Computed values

HSE06 predicts that Sc5Ga7O18 (space group P31m) has a calculated smallest direct gap of 4.82 eV.

Experiment gives Li2PtO3 (C2/m) a band gap of 2.3 eV (UV-visible reflectance). HSE06 gives Li2PtO3 (space group C2/m) a calculated smallest direct gap of 3.81 eV.

HSE06 predicts that PbTi2SnO6 (space group R3) has a calculated smallest direct gap of 2.94 eV.

r²SCAN predicts that Ti3Ru5Ge2 (space group R-3m) has a calculated smallest direct gap of 0.87 eV.

HSE06 gives Au3VTe4 (space group P-43m) a calculated smallest direct gap of 1.23 eV.

Experiment gives BeO (P63mc) a band gap of 10.4 eV. HSE06 predicts that α-BeO has a calculated smallest direct gap of 9.63 eV.

HSE06 predicts that BiAsO4 (space group I41/a) has a calculated smallest direct gap of 4.53 eV.

HSE06 predicts that CoRhO2(OH)2 (space group C2/m) has a calculated smallest direct gap of 2.90 eV.